First-principles data

With DFT-PBEsol, we obtain for tetragonal Cs6O2BrI (P4/mmm) a harmonic mean of the directional hole effective masses of 0.938 mₑ.
Calculations on trigonal MoWSTe3 (P3m1) (+1% equibiaxial strain in (0001)) with PBEsol0 (remark: doubtful: the step to a band edge, which was taken from another method's bands, may not hold here) yield a calculated band gap of 1.1 eV.
With PET-OMat-S (machine-learned potential), we obtain for triclinic Ti2ZrHf3N6 (P-1) (+0.8% equibiaxial strain in (001)) an E(ε) − E(0) of 1.841 meV atom⁻¹ and a mean biaxial stress (tension positive) of 3.300 GPa.
Calculations on a freestanding sheet of MoWS4 with hybrid DFT (HSE06) yield a calculated minimum vertical band gap of 2.238 eV.
With HSEsol, we obtain for rhombohedral Zn2PBr (R3m) a calculated minimum vertical band gap of 0.701 eV.
With rSCAN, we obtain for monoclinic Al6AsP2Sb3 (Cm) (under uniaxial strain of +1.6% in the [001] direction) (remark: doubtful: it includes the strain energy of another functional's geometry) an E(ε) − E(0) of 3.984 meV atom⁻¹.
Calculations on rhombohedral Ga4InN5 (R3m) with SevenNet-0 (machine-learned potential) yield a G_H of 73.53 GPa, a Young's modulus (Voigt–Reuss–Hill average) of 191.9 GPa, a single-crystal elastic constant C11 of 278.2 GPa, a single-crystal elastic constant C12 of 111.9 GPa, a single-crystal elastic constant C13 of 93.70 GPa and a single-crystal elastic constant C33 of 324.6 GPa.
Calculations on monoclinic AlSbO4 (P2_1) (at p = 1.5 GPa) with PET-OMat-S (machine-learned potential) yield an enthalpy relative to the P3121 phase of 45.87 meV atom⁻¹.
Calculations on Hf2CSi (Pmmn) with DFT (r2SCAN) yield an average DOS within approximately ±0.2 eV of the Fermi level of 0.216 states/eV per atom.
Calculations on trigonal Ga2AsSb (P3m1) (+2% equibiaxial strain in (0001)) with PBE+D3(BJ) yield a cell volume per atom of 27 Å³ per atom.
With DFT-PBEsol, we obtain for rhombohedral Sr2NCl (R-3m) (-2% equibiaxial strain in (0001)) a lowest optical phonon frequency at Γ (imaginary shown as negative) of 112.2 cm⁻¹, an average high-frequency dielectric constant of 4.866 and a direction-averaged n(0) of 2.206.
With rev-vdW-DF2, we obtain for tetragonal FeS (P4/nmm) a cell volume per atom of 16 Å³ per atom. Experimentally, it has a volume of 16.98 Å³/atom (diffraction).